formula & space group & experiment & theory & volume per atom [Å³/atom] \\
\hline
CaTa2O6 & Pnma & volume 12.41 Å³/atom (diffraction) & hybrid DFT (HSE06) & 12.4 \\
rhombohedral Al₃AgEr₂ & R3̄m & - & DFT (r2SCAN) & 19.7 \\